Computed values

- rhombohedral ZrTaC$_2$ [R$\bar{3}$m, no. 166], neutral point defect v$_{\mathrm{C}}$, at the C-rich extreme: DFT (r2SCAN) defect formation enthalpy ΔH$_f$ 1.03 eV
- orthorhombic Hf(CN$_2$)$_2$ (hafnium carbodiimide) [Pbcn, no. 60]: hybrid DFT (HSE06) theoretical smallest direct gap 3.86 eV
- monoclinic Pt$_4$AlGe$_3$ [Cm, no. 8]: DFT (r2SCAN) mean atomic volume 16.8 A^3/atom
- orthorhombic Sc$_3$InS(111) [Pnma, no. 62]: r²SCAN+rVV10 E$_{vac}$ − E$_F$ 3.18 eV
- triclinic PdSc$_8$In$_7$F$_{48}$ [P$\bar{1}$, no. 2]: DFT (r2SCAN) shear elastic modulus 23 GPa, E-modulus 45 GPa
- pyrochlore praseodymium zirconate: hybrid DFT (HSE06) (remark: 4f moments left out) total magnetic moment per atom 0.00 Bohr magnetons per atom
- hexagonal V$_5$CAs$_3$ [P6$_3$/mcm, no. 193], non-spin-polarized: DFT (r2SCAN) formation energy per atom -0.50 eV/atom
- tetragonal CaNi$_2$As$_2$(001) [I4/mmm, no. 139], non-spin-polarized: r²SCAN+rVV10 E$_{vac}$ − E$_F$ 2.60 eV
- trigonal LaRuSbO$_6$ [P312, no. 149]: DFT (r2SCAN) mean atomic volume 13.9 A^3/atom
- orthorhombic Ti$_4$AlN$_2$ [Cmcm, no. 63], neutral point defect v$_{\mathrm{N}}$: DFT (r2SCAN) change in total cell magnetization due to one vacancy 0.00 Bohr magnetons
- tetragonal Na$_2$HgSiSe$_4$(110) [I$\bar{4}$2m, no. 121]: r²SCAN+rVV10 surface energy per unit area 0.33 J/m²
- MnFe2 [Cmcm]: DFT (r2SCAN) maximum magnetic moment on an individual atom 3.51 Bohr magnetons, μ_0M_s 0.00 T, magnitude of the spin polarization at the Fermi level 0.00 %, energy of the lowest non-ferromagnetic order relative to the ferromagnetic state -63 meV per magnetic atom
- Ni47Cu16In [I4/mmm]: DFT (r2SCAN) crystallographic density D$_x$ 9.32 g/cm³, ΔE vs. competing phases 64 meV/atom, cohesive energy per atom 4.37 eV/atom, density of states at the Fermi level 0.78 per eV per atom
- RhHf7(P2O7)8 [P1]: DFT (r2SCAN) (remark: the magnetic order is undecided) total magnetic moment per atom 0.01 Bohr magnetons per atom
- orthorhombic Y$_8$Si$_{11}$(011) [Imm2, no. 44]: DFT (PBEsol) surface energy per unit area 1.33 J/m²
- SrCaGe [Pnma]: r²SCAN+rVV10 mean atomic volume 30.1 A^3/atom [measured: volume 30.77 Å³/atom (diffraction)]
- tetragonal Ca$_3$Ga$_2$O$_6$ [I4/mmm, no. 139]: DD-RSH-CAM theoretical DD-RSH-CAM band gap 4.78 eV
- orthorhombic La$_2$YNi [Pnma, no. 62]: DFT (r2SCAN) mean atomic volume 29.4 A^3/atom
- monoclinic Ca$_5$Si$_2$N$_6$(11$\bar{2}$) [C2/c, no. 15]: DFT (r2SCAN) surface energy per unit area 1.12 J/m²
- monoclinic Na$_4$Mn$_2$Si$_3$O$_{10}$(001) [C2/c, no. 15]: r²SCAN+U valence band maximum below the vacuum level 4.28 eV
- orthorhombic Hf$_2$TiO$_6$ [Pbcn, no. 60]: DFT (r2SCAN) formation energy per atom -3.62 eV/atom
- filled beta-Mn-type Mo$_3$Re$_2$C: DFT (r2SCAN) mean atomic volume 13.7 A^3/atom
- triclinic Hg$_{24}$Cd$_7$RuSe$_{32}$ [P1, no. 1]: r²SCAN+rVV10 total magnetic moment per atom 0.00 Bohr magnetons per atom
- cubic TlAs [F$\bar{4}$3m, no. 216]: a learned potential, on a structure that the potential relaxed and DFT didn't volume of the MLFF-optimized structure without DFT optimization 29.27 A^3/atom, formation energy from a machine-learning potential on its own relaxed structure without DFT relaxation 0.096 eV/atom, MLIP energy above competing phases (MLIP-relaxed structure, no DFT relaxation) 96 meV/atom